crystal  symmetry  system  theory  remark  result  experimental value
hexagonal Ti$_{6}$HfAl  P-6m2  -  MS-PBEl  -  atomic volume 17.8 Å³/atom  -
GaAl4As4P  I-4m2  -  PBEsol  -  stiffness matrix element C13 55.85 GPa; stiffness matrix element C33 111.3 GPa; stiffness matrix element C44 53.30 GPa; ν (Hill average) 0.266; theoretical Vickers hardness (H$_{v}$, empirical model) 6.241 GPa; longitudinal wave velocity of the polycrystalline aggregate 5.862 km s⁻¹  -
tetragonal PbSiN$_{2}$  I-42d  -  r2SCAN+rVV10  -  calculated E$_{g}$ 0.56 eV  -
Ti2Cu2Si2AsP  P4mm  -  AM05  -  atomic volume 13.7 Å³/atom  -
monoclinic Pb$_{4}$SnSe$_{5}$  C2/m  -  HSE06  -  mean bond length between the Se site and its 6 nearest neighbours 3.071 Å  -
orthorhombic MnInNO  Pmc2$_{1}$  -  r2SCAN  not the ground state  mass density 5.716 g/cm3; mean NN distance 2.083 Å; unit-cell edge length a 3.466 Å; unit-cell parameter b 5.981 Å; c lattice constant 5.599 Å; mean bond length between the Mn site and its 4 nearest neighbours 2.084 Å  -
1T-TaSe2  P-3m1  -  r2SCAN  -  DOS within ~0.2 eV of E$_{F}$ 0.510 states/eV per atom; Fermi velocity averaged over the Fermi surface 5.289 10⁵ m/s  -
orthorhombic BaSrZnGe  Amm2  -  r2SCAN  doubtful  ρ(300 K) 286.8 uOhm cm  -
tetragonal Ba$_{2}$ScLiO$_{4}$  P4/mmm  -  MACE-MPA-0 (machine-learned potential)  -  G$_{Hill}$ 28.59 GPa; E$_{Hill}$ 75.74 GPa; stiffness matrix element C11 149.5 GPa; stiffness matrix element C12 40.81 GPa; stiffness matrix element C13 34.39 GPa; stiffness matrix element C33 131.9 GPa  -
HfMoSn2S8  C2/m  +0.75% biaxial strain in the (010) plane  PBEsol  -  lowest zone-center optical phonon frequency (negative if imaginary) -75.70 1/cm  -
rhombohedral Zr$_{3}$Te$_{2}$Se  R32  -  r2SCAN  without LO-TO splitting  ω$_{max}$(Γ) 230 1/cm  -
monoclinic Na$_{2}$LaBiS$_{4}$  P2/m  -  PET-OMat-S (machine-learned potential)  -  atomic volume 25.1 Å³/atom  -
rhombohedral PbIn$_{4}$P$_{4}$Se  R3m  -  r2SCAN-L  doubtful  hole effective mass (harmonic mean over directions) 0.301 m_e  -
tetragonal ordered PbS$_{0.2}$Se$_{0.6}$Te$_{0.2}$  I4mm  -0.75% uniaxial strain along [001]  HSE06  -  calculated lowest direct bandgap 0.791 eV; elastic strain energy 0.259 meV atom⁻¹; tension-positive uniaxial stress -0.382 GPa  -
tetragonal scheelite bismuth orthovanadate  -  -3% biaxial strain in the (110) plane  r2SCAN  -  elastic strain energy 15.93 meV atom⁻¹; mean biaxial stress (tension positive) -6.702 GPa  -
tetragonal chromium monoxide (CrO)  P4$_{2}$/mmc  -  PBEsol+DMFT  not the ground state  calculated E$_{g}$ 1.08 eV  -
orthorhombic ordered GaP$_{0.8}$As$_{0.2}$  Imm2  -  PBEsol  without LO-TO splitting  ω$_{max}$(Γ) 379 1/cm  -
K2HOCl  P21/m  -  r2SCAN  doubtful  hole effective mass (harmonic mean over directions) 3.667 m_e  -
tetragonal MoCo  P4/mmm  +2% biaxial strain in the (001) plane, other dimensions held  BEEF-vdW  without LO-TO splitting  ω$_{max}$(Γ) 209 1/cm  -
orthorhombic NaLi$_{2}$VS$_{2}$Se$_{2}$  Cmm2  -  HSE06  -  calculated E$_{g}$ 2.68 eV  -
orthorhombic BaSrPdAg  Amm2  -1% biaxial strain in the (001) plane  r2SCAN+SOC  -  DOS within ~0.2 eV of E$_{F}$ 0.484 states/eV per atom; Fermi velocity averaged over the Fermi surface 5.236 10⁵ m/s; elastic strain energy 1.051 meV atom⁻¹; mean biaxial stress (tension positive) -0.536 GPa  -
TiAuIn  F-43m  -  PET-OMAD-S (machine-learned potential)  -  lowest zone-center optical phonon frequency (negative if imaginary) 171.6 1/cm  -
tetragonal KLiZnTe$_{2}$  I-4m2  -  r2SCAN+D3(BJ)-ATM  -  calculated E$_{g}$ 2.10 eV  -
rhombohedral GeSi$_{8}$C  R3m  -  AM05  -  DOS within ~0.2 eV of E$_{F}$ 0.080 states/eV per atom  -
hexagonal BaZnBO$_{3}$F  P-6  -  PBEsol+U  -  calculated E$_{g}$ 3.83 eV  optical gap 5.56 eV (UV cut-off)
tetragonal LaRh$_{2}$Si$_{2}$N  I4/mmm  +4.5% biaxial strain in the (100) plane  r2SCAN  -  c lattice constant 12.26 Å; mass density 6.952 g/cm3; mean NN distance 2.150 Å; shortest La nearest-neighbour distance 2.850 Å; longest La–neighbour distance in the first coordination sphere 2.850 Å; ε$_{⊥}$ (normal to the (100) plane) -4.565 %  -
cubic CaAu$_{2}$In  Fm-3m  -  r2SCAN  -  unit-cell edge length a 6.984 Å; mass density 10.70 g/cm3; mean NN distance 3.024 Å  -
tetragonal Pb$_{2}$Fe$_{2}$OS$_{2}$F$_{2}$  I4/mmm  -  optB88-vdW  doubtful: it includes the strain energy of another functional's geometry  formation energy from the elements -1.39 eV atom⁻¹  -
monoclinic Rb$_{2}$ThAu$_{2}$Se$_{4}$  C2/m  -  r2SCANh  -  calculated E$_{g}$ 1.76 eV  -
orthorhombic Ti$_{3}$WN$_{2}$  Imma  -  r2SCAN+SOC  -  atomic volume 12.2 Å³/atom  -
ZrTiSn2S2Se6  Cm  -  rVV10  -  atomic volume 25.1 Å³/atom  -
tetragonal MgBeSi$_{2}$As$_{4}$  I-4  -  PBEsol  -  m$_{e}$* 0.44 m_e  -